DFT results

Within r2SCAN, tetragonal CrB (I41/amd) is found to have a calculated band gap of 0.0 eV. Experiment gives CrB (orthorhombic, Bf type, Cmcm) a band gap of 0 eV (metallic, no gap). VNb2TaO10 (Pm, monoclinic) (at p = 6 GPa) was studied in PBE, where its mean electron mass equals 1.13 electron masses. Within PET-OMat-S (machine-learned potential), Ru3TaTi2Ge3 (Amm2, orthorhombic) is found to have an energy of formation of -0.5 eV per atom. SiGe (P63/mmc) was studied in PBE+SOC (remark: doubtful), where its density of states within about 0.2 eV of the Fermi level equals 0.345 states/eV per atom. Bi2Cd2Se5 (P-3m1, trigonal) was studied in rev-vdW-DF2, where its bulk modulus equals 43 GPa. Within PBEsol, SnZrC2 (P-4m2, tetragonal) is found to have an energy of formation of 0.4 eV per atom. ordered Sn1.5Si0.5C (P3m1, trigonal) was studied in r²SCAN+rVV10, where its volume equals 19 Å³ per atom. CdRbF3 (Pm-3m, cubic) (ε_biax = -2.25% in the (110) plane) was studied in HSE06@PBE, where its calculated band gap equals 5.0 eV. Within PBEsol, tausonite (TiSrO3) (ε_[111] = +1%, uniaxial) is found to have a volume of 12 Å³ per atom. When unstrained TiSrO3 (Pm-3m) is measured, the volume is 11.91 Å³/atom (diffraction). CoPt3AgCd3 (P4mm) was studied in PET-OMat-S (machine-learned potential), where its shear modulus (Hill average) equals 37.65 GPa, its Young's modulus (Hill average) equals 101.6 GPa, its elastic constant C11 equals 147.6 GPa, its elastic constant C12 equals 90.34 GPa, its elastic constant C13 equals 96.17 GPa and its elastic constant C33 equals 149.6 GPa. monoclinic InSe was studied in PBE+D3(BJ), where its volume equals 26 Å³ per atom. Within PET-OMAD-S (machine-learned potential), Sn2CGe (P3m1, trigonal) is found to have a volume of 22 Å³ per atom.